Computed values

r2SCAN predicts that CoPt2 [C2/m] has a volume of 14.1 Å³ per atom.
r2SCAN gives MgVRh₂ [#225] a volume of 14.1 Å³ per atom.
PBEsol gives La₄MgNi [#216] a volume of 28.7 Å³ per atom.
Measurements on AgVO3 (C2/c) find a volume of 14.08 Å³/atom (diffraction). r2SCAN predicts that α-silver metavanadate has a volume of 14.4 Å³ per atom.
r2SCAN+rVV10 gives CsZnCoTe₃ [#20] a volume of 32.8 Å³ per atom.
r2SCAN predicts that ScAl3N4 [Amm2] has a volume of 11.4 Å³ per atom.
r2SCAN gives Mg₄MnTaN₆ [#5] a volume of 9.9 Å³ per atom.
r2SCAN gives S₆O₁₇ [#1] a volume of 14.5 Å³ per atom.
Experimentally, Cs2SiP2 (Ibam) has a volume of 32.66 Å³/atom (diffraction). r2SCAN+rVV10 predicts that Cs₂SiP₂ [#72] has a volume of 32.4 Å³ per atom.
r2SCAN predicts that AgVF₆ [#148] has a volume of 12.3 Å³ per atom.
r2SCAN gives Ti7Ta2Sn2C6As2 [P2/m] a volume of 13.7 Å³ per atom.
When H2Si2O3 (R-3) is measured, the volume is 12.79 Å³/atom (100 K, diffraction). r2SCAN+D4 predicts that HSQ (H₂Si₂O₃) [#166] has a volume of 12.0 Å³ per atom.
r2SCAN+rVV10 gives Hg₅Cd₁₂GeSe₆S₁₂ [#8] a volume of 26.3 Å³ per atom.
r2SCAN+U predicts that CsVO₂ [#19] has a volume of 19.2 Å³ per atom.
Measurements on HfSi (Pnma) find a volume of 16.97 Å³/atom (diffraction). r2SCAN predicts that hafnium monosilicide (HfSi) [#139] has a volume of 19.7 Å³ per atom.
r2SCAN predicts that MgHfS₃ [#12] has a volume of 21.4 Å³ per atom.
r2SCAN predicts that Zr₂AgZn [#225] has a volume of 19.5 Å³ per atom.
HSE06+D3 gives Bi₃Ga₂IrO₉ [#147] a volume of 14.2 Å³ per atom.
r2SCAN+U gives FeTaO4 [P2/c] a volume of 10.9 Å³ per atom.
r2SCAN+rVV10 predicts that CsCd₂F₅·2H₂O [#71] has a volume of 12.1 Å³ per atom.
r2SCAN gives Cr2SnF8 [P2/c] a volume of 14.2 Å³ per atom.
Experimentally, La6UO12 (R-3) has a volume of 16.62 Å³/atom (diffraction). r2SCAN predicts that La6UO12 [R-3] has a volume of 16.7 Å³ per atom.
HSE06 predicts that Na2LiGe3Se2S4 [P-1] has a volume of 25.0 Å³ per atom.
r2SCAN+rVV10 gives Ac4Mg3Ir2 [P2/m] a volume of 32.7 Å³ per atom.
r2SCAN+rVV10 gives Ba₃Si [#63] a volume of 45.4 Å³ per atom.
r2SCAN gives Sr₄La₁₂Ni₁₆Sn₂₉Sb₃ [#35] a volume of 23.8 Å³ per atom.
r2SCAN predicts that Zr₈O₇NS₈ [#115] has a volume of 13.9 Å³ per atom.
r2SCAN+rVV10 predicts that RbSc13Ti6S32 [P-1] has a volume of 22.2 Å³ per atom.
r2SCAN+U gives FeTi₃TaO₁₀ [#74] a volume of 11.9 Å³ per atom.
r2SCAN+rVV10 gives CsNi₆In₄Sb₄ [#191] a volume of 21.9 Å³ per atom.
r2SCAN predicts that Li₂Mg₂O₃ [#166] has a volume of 8.6 Å³ per atom.
Experiment gives GeO2 (P42/mnm) a volume of 9.22 Å³/atom (diffraction). r2SCAN predicts that GeO2 [I41/amd] has a volume of 10.3 Å³ per atom.